Calculated properties

formula & symmetry & system & functional & remark & result & experimental value \\
\hline
trigonal PdNiIn$_3$ & P$\bar{3}$m1, no. 164 & (11$\bar{2}$0) surface plane, 4.4 Å thin film & HSE12s & doubtful & DOS within ~0.2 eV of E$_F$ 0.397 states/eV per atom & - \\
monoclinic ZrTaO$_4$ & P2$_1$/c, no. 14 & (001) surface plane, 10.5 Å thin film & DFT (LDA) & - & VBM depth below vacuum 4.63 eV & - \\
monoclinic Co$_3$Pt$_4$Ni$_2$ & C2/m, no. 12 & - & HISS & - & net magnetic moment μ 1.08 μB/atom & - \\
monoclinic Ga$_2$Al$_2$N$_3$As & Cm, no. 8 & - & DFT-r2SCAN & - & DOS within ~0.4 eV of E$_F$ 0.040 states/eV per atom & - \\
rhombohedral Sr$_3$Rh$_2$Zn & R$\bar{3}$c, no. 167 & - & AM05 & - & DOS within ~0.4 eV of E$_F$ 0.460 states/eV per atom & - \\
tetragonal FeAl$_2$B$_2$ & P4/mbm, no. 127 & neutral B$_{\mathrm{i}}$, 40-atom cell, chemical potentials of the pure elements & DFT-r2SCAN & doubtful: it includes the strain energy of another functional's geometry & formation energy 1.74 eV & - \\
orthorhombic LaPt$_4$Zn & Cmmm, no. 65 & Li$_{\mathrm{Zn}}$, 1 out of 6 & DFT-HSE06 & - & DOS within ~0.4 eV of E$_F$ 0.330 states/eV per atom & - \\
Cu$_5$Al & - & (10$\bar{1}$0) slab, ~8 Å slab cut parallel to {11-20} of the hexagonal parent structure, with Ag occupying the outermost Cu sites & DFT-HSE06 & - & WF 4.05 eV & - \\
cubic PuRh$_3$ & Pm$\bar{3}$m, no. 221 & Sn$_{\mathrm{Rh}}$, 1 out of 24 & DFT-PBEsol & - & a 3.992 angstrom; average bond length at the dopant site (12 nearest neighbors) 2.866 angstrom; relative change in volume per atom 4.397 % & - \\
orthorhombic HfTi$_2$AlN & Cmcm, no. 63 & neutral Vac$_{\mathrm{Hf}}$, supercell of 30 atoms & DFT-r2SCAN & - & DOS within ~0.4 eV of E$_F$ 0.604 states/eV per atom & - \\
cubic MnRuIrGe & F$\bar{4}$3m, no. 216 & - & DFT-PBEsol & without LO-TO splitting & highest optical phonon frequency at Γ 253 cm-1 & - \\
rhombohedral Co$_3$Ni & R$\bar{3}$m, no. 166 & - & vdW-DF-C09 & - & DOS within ~0.2 eV of E$_F$ 1.127 states/eV per atom; average Fermi velocity 2.973 10⁵ m/s; spin polarization around the Fermi energy -71.83 %; maximum spin magnetic moment on a single atom 1.583 μB & - \\
KCuS & Pnma & Te substituting for S, 1 in 8 & DFT (LDA) & doubtful: it includes the strain energy of another functional's geometry & substitution energy 1.16 eV & - \\
monoclinic Hf$_2$GeSiO$_8$ & C2, no. 5 & - & DFT-r2SCAN & - & a 6.759 angstrom; cell parameter along the b axis 10.45 angstrom; unit cell dimension c 4.780 angstrom & - \\
monoclinic Cr$_2$CoIrC & C2/m, no. 12 & - & DFT-r2SCAN & doubtful: it includes the strain energy of another functional's geometry & heat of formation 0.14 eV atom⁻¹ & - \\
B2 IrAl & Pm-3m & Mo substituting for Ir, 6.25% Mo & DFT-HSE06 & - & DOS within ~0.4 eV of E$_F$ 0.144 states/eV per atom & - \\
orthorhombic Hf$_3$NbCN$_2$ & Imm2, no. 44 & (010) surface plane, 4.5 Å thin film & DFT-HSE06 & doubtful: it includes the strain energy of another functional's geometry & E$_{surf}$ 1.59 J/m2 & - \\
orthorhombic Y$_3$Ru$_2$Al$_9$ & Immm, no. 71 & neutral Vac$_{\mathrm{Al}}$ (10-fold site), supercell of 42 atoms & BEEF-vdW & - & DOS within ~0.4 eV of E$_F$ 0.484 states/eV per atom & - \\
tetragonal Sc$_3$Ir$_2$Ni & P4/mmm, no. 123 & (101) surface plane, 12.0 Å thin film & r2SCAN-L & doubtful: it includes the strain energy of another functional's geometry & E$_{surf}$ 2.04 J/m2 & - \\
rhombohedral PbSnO$_3$ & R$\bar{3}$, no. 148 & (11$\bar{2}$0) surface plane, 5.5 Å thin film & DFT-PBEsol & - & calculated band gap E$_g$ 2.55 eV & bulk PbSnO3 (Fd-3m): band gap 2.8 eV (powder, UV-vis diffuse reflectance) \\
orthorhombic Ag$_2$HgSnSe$_2$Te$_2$ & Fmm2, no. 42 & - & rev-vdW-DF2 & - & DOS within ~0.4 eV of E$_F$ 0.171 states/eV per atom & - \\
orthorhombic In$_3$BiTe$_4$ & Pmmn, no. 59 & - & DFT-HSE06 & - & DOS within ~0.4 eV of E$_F$ 0.412 states/eV per atom & - \\
tetragonal Ni$_3$Sn & I4/mmm, no. 139 & Al$_{\mathrm{Sn}}$, 1 out of 8 & DFT-PBEsol & - & substitution energy -0.75 eV & - \\
tetragonal CoPtCu & P4mm, no. 99 & (110) surface plane, 3.8 Å thin film & DFT-PBEsol & - & calculated band gap E$_g$ 0.00 eV & - \\